Computed values

Compound, Space group, Case, Functional, Volume per atom [Å^3/atom], experimental value
SnHfO4, No. 123, at a pressure of 12 GPa, PET-OMat-S+D3(BJ) (machine-learned potential), 10.5, -
PbSiGe2, No. 25, +1.6% uniaxial deformation along [100], PET-MAD-S 1.6 (machine-learned potential), 26.7, -
Zn3CdS3Se, No. 8, under biaxial strain of -0.8% in the (001) plane, DFT (PBE), 22.2, -
CaCu5-type Ni5La, -, under biaxial strain of +0.5% in the (0001) plane, CHGNet 0.3.0 (machine-learned potential), 14.3, unstrained Ni5La (P6/mmm): volume 14.42 Å³/atom (diffraction)